First-principles data

According to r²SCAN, the scandium gallium magnesium oxide ScGaMgO4 (R3m, No. 160) (remark: without LO-TO splitting) has an ω_max(Γ) of 685 1/cm.
According to HISS, barium fluoride (P4/nmm, No. 129) has a calculated bandgap energy of 9.44 eV. Measurements on BaF2 (Fm-3m) find a band gap of 10.5 eV.
At the TASK level, the barium gold bismuth phosphide Ba4Au2BiP (Pmmm, No. 47) shows an effective mass of electrons of 0.15 m0.
At the BLYP level, KCdCl2Br (P4/mmm) shows an elastic-constant Debye temperature TD of 190.0 K.
According to RPA@r²SCAN, intermetallic V3In (P4/mmm, No. 123) has an E_f of -0.02 eV atom⁻¹.
According to EV93, the aluminum copper silver oxide Al2CuAgO4 (P-6m2, No. 187) (remark: doubtful) has a mh* (harmonic average over directions) of 6.790 m0.
At the optPBE-vdW level, intermetallic CsLiIn4Bi2 (P3m1, No. 156) shows a DOS within ~0.2 eV of EF of 0.373 states/eV per atom.
At the RPA@r²SCAN level, Co3GeO4 (I-42m) shows an E_f of -0.97 eV atom⁻¹.
At the r²SCAN level, intermetallic VAu3 (Pm-3m, No. 221) (spins up-up-down-down) shows a calculated bandgap energy of 0.00 eV.
At the GGA-PBEsol level, intermetallic Co6PdFe (Pmm2, No. 25) shows a magnetic moment per atom of 1.58 μ_B/atom.
According to r²SCAN, GaBPAs (R3m, No. 160) (+2.4% biaxial strain in the (0001) plane) has a lowest ω_opt(Γ) (< 0 if imaginary) of 112.8 1/cm.
According to WC, intermetallic FePt3Cd2 (P4/mmm, No. 123) (on the lattice of FePt3Zn2) has a magnetic moment per atom of 0.56 μ_B/atom.
According to GGA-PBEsol, AgAuZnSiS4 (I-4) has a lowest ω_opt(Γ) (< 0 if imaginary) of -25.02 1/cm.
At the r²SCAN+rVV10 level, LiNbO3-type magnesium titanate (R3c, No. 161) (+1% biaxial strain in the (0001) plane) shows a mh* (harmonic average over directions) of 2.092 m0, a strain energy of 2.481 meV per atom and a half-trace of the in-plane stress tensor (compression negative) of 3.887 GPa.
At the PBEsol+DMFT level, intermetallic TaNi3 (Pmmn, No. 59) (+1% uniaxial strain along [100]) shows a largest lasting magnetic moment of any d shell in the paramagnetic regime of 0.069 μB, a largest unscreened (instantaneous) d-shell local moment of 1.036 μB and an effective mass enhancement of 1.268.
At the GGA-PBEsol level, Zr2Ni3 (Cmce) shows an atomic volume of 14.9 Å^3/atom.
At the MS-PBEl level, cesium tetrafluoroargentate(III) (P4/mmm, No. 123) shows an optical reflectance for 589 nm light of 21.26 %, a refractive index at 589 nm of 0.650, an extinction coefficient at 589 nm of 0.761, a refractive index at 193 nm of 1.260 and an extinction coefficient at 193 nm of 0.078.
At the r²SCAN level, Bi3SbSeTe5 (R3m, No. 160) (at 1 GPa) shows a calculated direct band gap of 0.491 eV.
According to HSE, CdPb3SeTe3 (Cm, No. 8) (+2% biaxial strain in the (001) plane) has a calculated bandgap energy of 1.16 eV.
At the r²SCAN level, Al4N2AsSb (P-4m2, No. 115) (remark: doubtful) shows an optical reflectance for 589 nm light of 15.05 % and a refractive index at 589 nm of 1.250.
At the BLYP level, the silver mercury gallium sulfide AgHg2GaS4 (I-42m, No. 121) shows an atomic volume of 26.3 Å^3/atom.
According to AM05, the copper indium bromide CuInBr4 (I-4, No. 82) has a polycrystalline shear modulus in the Voigt-Reuss-Hill approximation of 4.21 GPa, a Young's modulus (Voigt–Reuss–Hill average) of 10.02 GPa, a C11 of 8.47 GPa, a C12 of 0.98 GPa and a C13 of 5.62 GPa.
At the AM05+SOC level, intermetallic NbCo2Ir (Fm-3m, No. 225) shows a magnetic moment per atom of 0.49 μ_B/atom.
According to GGA-PBEsol, the magnesium lanthanum lutetium oxide Mg2La3LuO8 (Amm2, No. 38) has an effective mass of electrons of 0.54 m0.
At the HSE level, the indium gallium aluminum phosphide In2Ga3Al2P7 (R3m, No. 160) shows a calculated direct band gap of 2.047 eV.
According to r²SCAN+D3(BJ), TaPCl (Cm, No. 8) (+1% biaxial strain in the (001) plane) has an atomic volume of 19.1 Å^3/atom.
According to r²SCAN-L, the cobalt magnesium aluminum silicide Co6Mg3Al2Si (Immm, No. 71) (at 4.5 GPa) has a DOS within ~0.4 eV of EF of 0.477 states/eV per atom.
According to GGA-PBEsol, ScBN2 (C2/m, No. 12) (+2% uniaxial strain along [100]) has an atomic volume of 9.1 Å^3/atom.
According to r²SCAN, intermetallic Nb10V (C2/m, No. 12) has a DOS within ~0.4 eV of EF of 1.405 states/eV per atom.
At the MACE-MPA-0+D3(BJ) (machine-learned potential) level, the lithium lanthanum oxide LiLaO2 (R-3m, No. 166) (remark: doubtful: the cell is unstable against strain in DFT) shows a K0 of 72 GPa.
According to HSE, CsLaCdTe3 (Cmcm) (+1.5% uniaxial strain along [100], other dimensions held) has a calculated bandgap energy of 2.51 eV.
At the HSE level, the nickel tantalum fluoride NiTaF6 (P4/mmm, No. 123) (P4/mmm order with 33% unlike pairs) shows a magnetic moment per atom of 0.25 μ_B/atom.